DFT results

HISS+SOC run on orthorhombic Ba3GeO (No. 74) finished: calculated smallest direct gap = 0.354 eV, hole mass (harmonic mean over directions) = 0.162 m_e [measured: Ba3GeO (Pnma): optical gap 0.58 eV (at an unstated temperature, by diffuse reflectance, on a polycrystal)]
HSE run on wurtzite BP (No. 186), -0.8% strain applied along the [0001] axis finished: calculated smallest direct gap = 3.608 eV [measured: BP (F-43m): smallest direct gap 4.25 eV (film, photo- and electroreflectance)]
vdW-DF-cx run on rhombohedral AlN (No. 160), +1.6% strain along the [0001] axis, no transverse cell relaxation finished: calculated smallest direct gap = 4.062 eV [measured: AlN (F-43m): smallest direct gap 5.93 eV (film, spectroscopic ellipsometry)]
HSE run on MgCdS2 (P4/mmm) finished: calculated smallest direct gap = 2.503 eV
PBEsol+D3(BJ) run on rhombohedral InGaN2 (No. 160), (0001)-plane biaxial strain: +1% finished: calculated smallest direct gap = 0.254 eV [measured: In0.5Ga0.5N (alloy, wurtzite, P63mc): band gap 1.75 eV (film, 295 K, optical absorption)]
r2SCANh run on tetragonal GaAl2N3 (No. 139), pressure: 5 GPa finished: calculated smallest direct gap = 5.261 eV [measured: GaAl2N3 (alloy, P63mc): band gap 4.87 eV (film, optical transmittance and reflectance)]
DD-r2SCANH run on KNbSe2 (P63/mmc), on the lattice of KNbS2 finished: calculated smallest direct gap = 1.988 eV
PBE0 run on monoclinic BeAg2I3Br (No. 8) finished: calculated smallest direct gap = 4.329 eV
HSE run on NaICl2 (P63/mmc) finished: calculated smallest direct gap = 2.435 eV, hole mass (harmonic mean over directions) = 1.231 m_e
mBJ run on B5N2P2As (Imm2) finished: calculated smallest direct gap = 1.641 eV
GGA-PBEsol run on MgIn2ZrN4 (I-42m) finished: calculated smallest direct gap = 1.951 eV
AM05 run on rhombohedral Cd6BeS7 (No. 160) finished: calculated smallest direct gap = 1.262 eV
BEEF-vdW run on orthorhombic Ba4BiTaO8 (No. 65) finished: calculated smallest direct gap = 2.575 eV
HSE run on tetragonal Lu4Cu4O4SSe3 (No. 99), at the lattice parameters of La4Cu4O4SSe3 finished: calculated smallest direct gap = 1.660 eV
HSE run on tetragonal CaSnN2 (No. 129) finished: calculated smallest direct gap = 2.211 eV [measured: CaSnN2 (R-3m): band gap 2.3 eV (UV-vis diffuse reflectance)]
HSE run on trigonal B3PAsSb (No. 156) finished: calculated smallest direct gap = 2.205 eV, hole mass (harmonic mean over directions) = 0.243 m_e